- Bi2IrS4Br [C2/m, no. 12]: r2SCAN+rVV10 exfoliation energy 42.4 meV/Å², exfoliation energy 227 meV/atom, layer ionisation energy 5.16 eV
- V8O15 [P-1, no. 2]: DFT (r2SCAN) volume 9.9 Å³ per atom [experimental value: volume = 9.90 Å³/atom (diffraction)]
- Y2MnCrO6 [P21/c], (111) surface, ending in O over 2 O, O and O, from the bulk band edges: r2SCAN+U electron affinity 4.26 eV
- Hf3O3N2 [Cm], O vacancy, site 2a at 0.91 0 0.82: hybrid DFT (HSE06) transition level above valence band (+2/+1) 2.18 eV, transition level below conduction band (+2/+1) 2.36 eV, transition level above valence band (+1/0) 2.72 eV, transition level below conduction band (+1/0) 1.83 eV, transition level above valence band (0/-1) 4.09 eV, transition level below conduction band (0/-1) 0.45 eV
- CaPtSi3 (101) [I4mm, no. 107], outermost layer Si, subsurface Si and Pt: DFT (r2SCAN) work function 4.73 eV
- Sc3ZrN4 (201) [Cmmm, no. 65], outermost layer Sc3ZrN4, subsurface Sc3ZrN4: DFT (r2SCAN) surface energy 1.44 J/m²
- Tm2Cu2In (110) [P4/mbm, no. 127], outermost layer Tm, subsurface 2 In and, on the other side, outermost layer Cu, subsurface Tm2Cu2: DFT (r2SCAN) mean surface energy 1.43 J/m², mean tensile surface stress averaged over directions 1.0 N/m
- Mn2FeAl (001) [Imm2, no. 44], outermost layer MnAl, subsurface MnFe and, on the other side, outermost layer MnFe, subsurface MnAl: DFT (r2SCAN) mean surface energy 1.96 J/m², mean tensile surface stress averaged over directions 0.5 N/m